Simulation summary

With hybrid DFT (HSE06), we obtain for B2S2O9 (space group C2, no. 5) a calculated minimum direct band gap of 9.40 eV.
Calculations on Li2AlBO4 (space group I-4, no. 82) with DFT (r2SCAN) yield a G-modulus of 78 GPa and a Young's modulus of 195 GPa.
Calculations on MnSeO3 (space group Pnma, no. 62) with r2SCANh yield a magnetic moment per atom of 0.00 μB/atom.
With r2SCAN+rVV10, we obtain for the TiTaMo (1 1 -2) surface (space group C2/m, no. 12) a workfunction of 4.70 eV.
Calculations on ScHf2Sb (space group Cmcm, no. 63) with r2SCAN+rVV10 yield a G-modulus of 51 GPa and a Young's modulus of 131 GPa.
With r2SCAN+U+rVV10, we obtain for TaMoO5 (space group C2/c) a formation energy from the elements of -2.52 eV atom⁻¹.
With DFT (r2SCAN), we obtain for Vac_C⁰ in V2RhC (space group P6_3/mmc, no. 194) a change in total supercell magnetisation on introducing a vacancy of 1.63 Bohr magnetons.
Calculations on ZrTe5 (space group Cmcm, no. 63) with rev-vdW-DF2 yield an atomic volume of 33.5 Å^3/atom.
Calculations on TiTa2C3 (space group Immm, no. 71) with DFT-PBEsol yield a B_0 of 320 GPa.
With r2SCAN+rVV10, we obtain for CaGa2S4 (space group Cccm, no. 66) a ρ_calc of 3.36 g/cm³, an energy relative to competing phases of 18 meV atom⁻¹ and a cohesive energy of 4.25 eV atom⁻¹.
With DFT (r2SCAN), we obtain for ZrPd2Al5 (space group I4/mmm, no. 139) a ρ_calc of 5.78 g/cm³, an energy relative to competing phases of -5 meV atom⁻¹, a cohesive energy of 4.72 eV atom⁻¹ and an electronic density of states at the Fermi level N(E_F) of 0.18 per eV per atom.
Calculations on SrV4O9 (space group P4/n, no. 85) with r2SCAN+U yield a G-modulus of 40 GPa and a Young's modulus of 96 GPa.
Calculations on Bi2GeSe4 (space group R3m) (start: r²SCAN) with GW (G₀W₀@r2SCAN) yield a calculated band gap of 0.44 eV.
With r2SCANh, we obtain for BeCdGe2P4 (space group I-4, no. 82) an atomic volume of 19.8 Å^3/atom.
Calculations on TbAgGa2 (space group Pnma, no. 62) with hybrid DFT (HSE06) (remark: 4f levels left out) yield a calculated band gap of 0.00 eV.
With DFT (r2SCAN), we obtain for ordered Cd0.8Zn0.2O (space group R3m, no. 160) a magnetic moment per atom of 0.00 μB/atom.
Calculations on the HfGe2O6 (3 1 0) surface (space group Pbcn, no. 60) with DFT (r2SCAN) yield a surface energy γ of 1.42 J/m².
Calculations on In2Se2S (space group I41md) with DFT (r2SCAN) yield a B_0 of 19 GPa.
Calculations on Ru2Ir2PtB5 (space group Imm2, no. 44) with DFT (r2SCAN) yield a G-modulus of 120 GPa and a Young's modulus of 314 GPa.
Calculations on LiN2 (space group P6_3/mmc, no. 194) with DFT (r2SCAN) yield a ρ_calc of 2.00 g/cm³, an energy relative to competing phases of -15 meV atom⁻¹, a cohesive energy of 4.00 eV atom⁻¹ and an electronic density of states at the Fermi level N(E_F) of 0.29 per eV per atom.
With a Pourbaix diagram (r2SCAN, with tabulated energies of ions and oxides), we obtain for Sr3CaO4 (space group Pm-3m) (pH: 7) an energy above the Pourbaix hull at pH = 7 and E = 1.23 V of 0.97 eV atom⁻¹, a fraction of atoms, not counting oxygen and hydrogen, that pass into solution or the gas phase at pH 7 and a potential of 1.23 V of 100 % and a Pilling–Bedworth ratio for the O-containing solids formed at pH 7 and 1.23 V of 0.0.
With hybrid DFT (HSE06), we obtain for LiGe3SbTe5 (space group R3m, no. 160) a calculated minimum direct band gap of 1.07 eV.
With r2SCAN+rVV10, we obtain for K2PbO2 (space group P-1) a formation energy from the elements of -1.44 eV atom⁻¹.
With r2SCAN+D4, we obtain for the Tb2SBr2 (0001) surface (space group R-3m, no. 166) a surface energy γ of 0.09 J/m².
With GW (G₀W₀@r2SCAN), we obtain for ordered Ga0.75Al0.25P (space group I-42m, no. 121) (start: r²SCAN) a calculated band gap of 2.47 eV.
With DFT (r2SCAN), we obtain for Sc2Ti3Ge4 (space group P21/c) (face: (1 0 0), rich: Sc) a surface formation energy of the most stable termination of the (100) facet at the upper limit of the scandium chemical potential of 1.47 J/m² and a work function of the most stable (100) termination in the Sc-rich limit of 4.80 eV.
With HSE06+D3, we obtain for Sr2Ge (space group Pnma) a formation energy from the elements of -0.67 eV atom⁻¹.
With DFT (r2SCAN), we obtain for Mn5Al8 (space group I-43m, no. 217) a formation energy from the elements of -0.28 eV atom⁻¹. In the lab, Mn5Al8 (R3m) shows a formation enthalpy of -40.8 kcal/mol (298 K).
Calculations on interstitial F in Sn2WO5 (space group P21/c) with the study of a defect in HSE06 (with r2SCAN+rVV10's lattice and size correction) yield a HSE06 donor charge transition level below the conduction band minimum of 1.42 eV, a HSE06 defect acceptor level above the VBM of 1.48 eV and a HSE06 trap depth of the deepest defect level, relative to the nearest band edge of 1.42 eV.
With r2SCAN+rVV10, we obtain for Au8Sn3 (space group C2/m, no. 12) (remark: with most of the surface rearranged) an elongation of the equilibrium crystal shape of 1.11, a flatness of the minimum-surface-energy crystal shape of 1.12, a percentage area of the main crystallographic form in the equilibrium habit of 20 %, an average surface energy of the equilibrium crystal shape of 0.808 J/m², a formation energy ΔE_f for a 5 nm crystallite of 0.109 eV atom⁻¹ and a particle sphericity from the Wulff construction of 0.94.
With DFT (r2SCAN), we obtain for ThAuAl2 (space group Cmcm) a B_0 of 106 GPa.
Calculations on Nb2S (space group C2/m, no. 12) with DFT (r2SCAN) yield a ρ_calc of 6.83 g/cm³, an energy relative to competing phases of 16 meV atom⁻¹, a cohesive energy of 6.05 eV atom⁻¹ and an electronic density of states at the Fermi level N(E_F) of 0.55 per eV per atom.